DFT results

DFT-PBEsol gives Pt12CoNi2 [I4/m, #87] a volume of 14.2 Å³/atom.
DFT-PBEsol predicts that ordered In0.5Ga0.5 [Cmmm, #65] has a volume of 21.7 Å³/atom.
DFT-r2SCAN predicts that Na4CdAs2 [R-3m, #166] has a volume of 28.3 Å³/atom.
In the lab, CaZnSn (P63mc) shows a volume of 23.86 Å³/atom (diffraction). DFT-PBEsol gives CaZnSn [Pnma, #62] a volume of 23.0 Å³/atom.
DFT-r2SCAN gives CsCrVCl6 [P312] a volume of 30.1 Å³/atom.
DFT-r2SCAN predicts that RaPtBr6 [R-3m, #166] has a volume of 32.1 Å³/atom.
DFT-r2SCAN predicts that V9Mo [C2/m] has a volume of 13.5 Å³/atom.
PET-OMat-S (machine-learned potential) gives Mg4GaSn [P4/mmm, #123] a volume of 24.7 Å³/atom.